2H-zinc sulfide | DFT (r2SCAN) | temperature coefficient of the band gap at 300 K: -0.57 meV/K | zero-point renormalization of the band gap: -130 meV | total bandgap shift (zero-point + thermal) at 300 K: -241 meV | temperature-induced bandgap shift from 0 K to 300 K: -111 meV | average high-frequency dielectric constant ε∞: 5.40; vs observed: ZnS (F-43m): electronic permittivity 5.13
B-tantalum pentoxide | DFT (r2SCAN) | constant-volume temperature coefficient of the bandgap at 300 K: -0.56 meV/K | zero-point vibrational correction to the bandgap without lattice expansion: -550 meV | phonon-induced band gap shift at 300 K (fixed lattice, including zero-point motion): -652 meV